First-principles data

crystal & symmetry & system & functional & remark & result & lab value \\
\hline
rhombohedral GeMgO$_{6}$Ti$_{2}$ & R3, #146 & - & rev-vdW-DF2 & doubtful: the cell and its end members may not have kept one structure & mixing enthalpy with respect to R-3 GeTiO$_{3}$ and R-3 MgTiO$_{3}$ 68.47 meV/atom & - \\
Ge$_{5}$HfN$_{8}$ & Pm & O$_{N}$ defect (site 1 of 8), sublattice concentration 1/16 & DFT (PBE) & - & calculated largest spacing between adjacent energy levels near the Fermi level 1.030 eV; calculated energy of the lowest unoccupied state relative to the highest occupied state 0.000 eV & - \\
Ca$_{2}$N & R-3m & - & r2SCAN meta-GGA & - & density of states within about 0.2 eV of the Fermi energy 0.268 states/eV per atom; average Fermi velocity 5.158 10⁵ m/s & - \\
BaCl$_{2}$ & P-62m & (10-10) surface, 20.8 Å thick & DFT (PBEsol) & - & average nearest-neighbour interatomic distance 3.068 angstrom; slab thickness d between the centres of the outermost atoms 19.61 angstrom; minimum interatomic distance 2.943 angstrom & - \\
rhombohedral ordered In$_{0.5}$Ga$_{0.5}$AlO$_{3}$ & R3 & - & DFT (PBEsol) & - & atomic volume 10 Å³/atom & - \\
SrCaPt$_{6}$O$_{8}$ & Pm-3 & - & DFT (PBE) & - & density of states within about 0.4 eV of the Fermi energy 0.216 states/eV per atom; mixing enthalpy with respect to Pm-3n CaPt$_{3}$O$_{4}$ and Pm-3n SrPt$_{3}$O$_{4}$ -5.863 meV/atom & - \\
half-Heusler ZrCoBi & - & - & DFT (PBE) & - & atomic volume 20 Å³/atom & - \\
ZnCuAl$_{4}$O$_{8}$ & F-43m & - & r2SCAN meta-GGA & doubtful: it includes the strain energy of another functional's geometry & mixing enthalpy with respect to I41/amd CuAl$_{2}$O$_{4}$ and I41/amd ZnAl$_{2}$O$_{4}$ 2.655 meV/atom & - \\
ordered W$_{0.5}$Mo$_{0.5}$Te$_{2}$ & Pm & - & PBE+D3(BJ) & - & average layer-to-layer distance 6.699 angstrom & - \\
r-BN & - & free-standing 2D crystal, 2 ML & HSE06 hybrid DFT & - & calculated E$_{g}$ 5.7 eV & BN (R3m): optical gap = 6.15 eV (film, 1 layer, 4 K, deep-UV reflectance contrast) \\
Ga2Al3Sb5 & C2 & - & r2SCAN meta-GGA & - & calculated largest spacing between adjacent energy levels near the Fermi level 1.204 eV; calculated energy of the lowest unoccupied state relative to the highest occupied state 1.204 eV & - \\
Al$_{3}$P$_{2}$As & Imm2 & - & PBE+D3(BJ) & - & atomic volume 21 Å³/atom & - \\
dhcp Al & - & (0001) surface, 16.6 Å thick & PET-OMat-S (machine-learned potential) & - & γ$_{surf}$ 0.7 J/m2 & Al (Fm-3m): mean surface energy = 0.98 J/m² (solid-vapor surface) \\
HfW$_{2}$Ti$_{5}$C$_{8}$ & C2/m & neutral Va$_{Ti}$ defect (site 3 of 3), relative to the pure elements, supercell of 32 atoms & DFT (PBE) & - & formation energy 7.9 eV & - \\
WMoO6 & Pmc21 & sheet, 2 layers & rVV10 & - & calculated E$_{g}$^dir 1.742 eV & - \\
tetragonal LaC$_{2}$ & - & (110) surface, 11.0 Å thick & DFT (PBE) & - & density of states within about 0.2 eV of the Fermi energy 0.368 states/eV per atom & - \\
BiOBr & Pnma & - & r2SCAN meta-GGA & - & unit cell dimension a 7.400 angstrom; unit-cell edge length b 3.913 angstrom; lattice parameter c 9.299 angstrom; density 7.521 g cm⁻³; average nearest-neighbour interatomic distance 2.459 angstrom; average distance from Br to its 3 nearest neighbors 3.150 angstrom & BiOBr (tetragonal, E0_1 type, P4/nmm): density = 8.082 g/cm³ \\
CoNi$_{2}$Si$_{6}$ & I4/mmm & (100) surface, 7.6 Å thick & DFT (PBE) & - & E$_{vac}$ − E$_{F}$ 4.8 eV & - \\
La2Ni2In & P4/mbm & (100) surface, 3.8 Å film & DFT (PBE) & doubtful: it includes the strain energy of another functional's geometry & γ$_{surf}$ 1.0 J/m2 & - \\
BaCa$_{3}$Zn$_{2}$N$_{4}$ & Amm2 & C$_{N}$ defect (site 2 of 4), sublattice concentration 1/12 & PW91 & doubtful: it includes the strain energy of another functional's geometry & substitution energy E$_{sub}$ 3.2 eV & - \\
BeTa$_{3}$Ga & C2/m & - & DFT (PBEsol) & - & unit cell dimension a 9.456 angstrom; unit-cell edge length b 9.452 angstrom; lattice parameter c 3.361 angstrom & - \\
CsAuBr3 perovskite & I4/mmm & - & PBE+D3(BJ) & doubtful: it includes the strain energy of another functional's geometry & formation energy from the elements -1.1 eV/atom & - \\
KLiTaNbO$_{6}$ & F-43m & - & DFT (PBEsol) & - & mean clamped-ion dielectric constant 5.844; orientationally averaged refractive index in the long-wavelength limit 2.417; double refraction (n$_{e}$ − n$_{o}$) 0.000 & - \\
ordered Mg$_{0.2}$Cd$_{0.8}$Se & I-4m2 & - & DFT (PBEsol) & - & formation energy from the elements -0.7 eV/atom & - \\
InGa$_{4}$AlSb$_{6}$ & P3m1 & neutral Va$_{Ga}$ defect (site 1 of 4), relative to the pure elements, supercell of 36 atoms & DFT (PBE) & doubtful & formation energy 2.1 eV & - \\
Pb5SeTe4 & R-3m & (11-20) surface, 9.0 Å film & r2SCAN+rVV10 & - & electron affinity 3.8 eV & - \\
B$_{6}$C$_{3}$SeS$_{2}$ & - & free-standing 2D crystal & HSE06 hybrid DFT & doubtful & ionisation energy 5.3 eV & - \\
A15 Mo$_{3}$Ir & - & Ni$_{Ir}$ defect, sublattice concentration 1/8 & MACE-MPA-0 (machine-learned potential) & - & substitution energy E$_{sub}$ 0.7 eV & - \\
GaAlNP & R3m & - & PET-MAD-S 1.6 (machine-learned potential) & - & atomic volume 15 Å³/atom & - \\
PdNi & R-3m & In$_{Pd}$ defect, 12.5% In doping & DFT-LDA & doubtful & total magnetization of the cell 5.896 Bohr magnetons & - \\
CoZnAsBr & R3m & (11-20) surface, 3.5 Å film & DFT (PBEsol) & - & E$_{vac}$ − E$_{F}$ 4.6 eV & - \\
ZnSiN$_{2}$ & P3m1 & - & HSE06 hybrid DFT & - & calculated largest spacing between adjacent energy levels near the Fermi level 1.874 eV; calculated energy of the lowest unoccupied state relative to the highest occupied state 1.874 eV & - \\